PdSi in P213, cubic, in the CoSi lattice by PBE => electronic DOS in a window of about ±0.2 eV centered on the Fermi energy 0.305 states/eV per atom
NbO8RuW2 in Cmmm, orthorhombic, pressure: 3 GPa by PET-MAD-S 1.6 (machine-learned potential) => volume per atom 11.0 Å^3/atom
BeO4Zn3 in P3m1, trigonal by MACE-MPA-0+D3(BJ) (machine-learned potential) => formation energy per atom -1.78 eV/atom
Al2GaInSb4 in Pm, monoclinic by PET-OMAD-S (machine-learned potential) => arithmetic mean of the Voigt and Reuss shear moduli 26.53 GPa, Hill-averaged Young's modulus 67.44 GPa, ν_H 0.271, empirical-model Hv 4.005 GPa, polycrystalline longitudinal sound velocity 4.120 km/s, aggregate shear-wave velocity V_S 2.308 km/s
BrClPt in Cc, monoclinic by PBE (remark: doubtful: it includes the strain energy of another functional's geometry) => formation energy per atom -0.31 eV/atom
Cl4K2Pd in P4/mmm, tetragonal by r²SCAN => calculated lowest direct bandgap 1.782 eV; vs experiment: optical gap = 1.83 eV (single crystal, 8 K, optical absorption)
Cu2InO4Sc in C2/m, monoclinic, biaxially strained by +2% in the (010) plane by PBEsol => calculated lowest direct bandgap 1.119 eV
VMoO5 in P4/n, -2.4% biaxial strain in the (001) plane by LDA (remark: doubtful: it relaxed to a cell whose proportions differ from the given one's by over 8%) => mean in-plane stress (negative in compression) -1.483 GPa
α-Mg, pressure: 3 GPa by PW91 => average v_F 9.892 10⁵ m/s
YGa2N3 in Immm by r²SCAN => volume per atom 11.3 Å^3/atom
CoCuSn2Ta2 in P3m1, trigonal, in the Hf2CoCuSn2 lattice by PBEsol => mean NN distance 2.580 Å, average distance from the Ta site to the atoms in its nearest-neighbour shell 3.000 Å
CdZn4S4Se in R3m, +4.5% shear strain between [1-100] and [0001] by PBE => mean NN distance 2.395 Å, shortest Zn nearest-neighbour distance 2.358 Å, maximum distance from Zn to its first-shell neighbors 2.475 Å